{"formula": "WO₃", "sg": "Aea2, no. 41", "case": "temperature: 300", "xc": "r2SCAN", "lattice thermal conductivity along c at 300 K by the Boltzmann equation in r2SCAN [W/(m K)]": 2.75}
{"formula": "BeAl2SiN4", "sg": "I-4", "case": "temperature: 300, grain: 20", "xc": "r2SCAN+rVV10", "lattice thermal conductivity along c at 300 K by the Boltzmann equation in r2SCAN [W/(m K)]": 130.09}
{"formula": "delafossite AuAlO₂", "sg": "R3̄m, no. 166", "case": "temperature: 300", "xc": "r2SCAN", "lattice thermal conductivity along c at 300 K by the Boltzmann equation in r2SCAN [W/(m K)]": 35.51}
{"formula": "NaLuMg6S8", "sg": "R-3m", "case": "temperature: 300", "xc": "r2SCAN", "lattice thermal conductivity along c at 300 K by the Boltzmann equation in r2SCAN [W/(m K)]": 2.14}
{"formula": "ZnSi₂Se", "sg": "R3m, no. 160", "case": "temperature: 300, grain: 20", "xc": "r2SCAN", "lattice thermal conductivity along c at 300 K by the Boltzmann equation in r2SCAN [W/(m K)]": 17.83}
{"formula": "Cs₈Ta₆O₁₉", "sg": "I4/m, no. 87", "case": "temperature: 300", "xc": "r2SCAN", "lattice thermal conductivity along c at 300 K by the Boltzmann equation in r2SCAN [W/(m K)]": 0.54}
{"formula": "PtGeIrAsS₂", "sg": "Pc, no. 7", "case": "temperature: 300, grain: 20", "xc": "r2SCAN+rVV10", "lattice thermal conductivity along c at 300 K by the Boltzmann equation in r2SCAN [W/(m K)]": 29.02}
{"formula": "zircon-type HfSiO₄", "case": "temperature: 300", "experiment": "thermal conductivity 11 W/(m K) (polycrystal, 295 K)", "xc": "r2SCAN", "lattice thermal conductivity along c at 300 K by the Boltzmann equation in r2SCAN [W/(m K)]": 22.22, "ratio of the lattice thermal conductivity to the linear expansion at 300 K in r2SCAN [MW/m]": 7.24}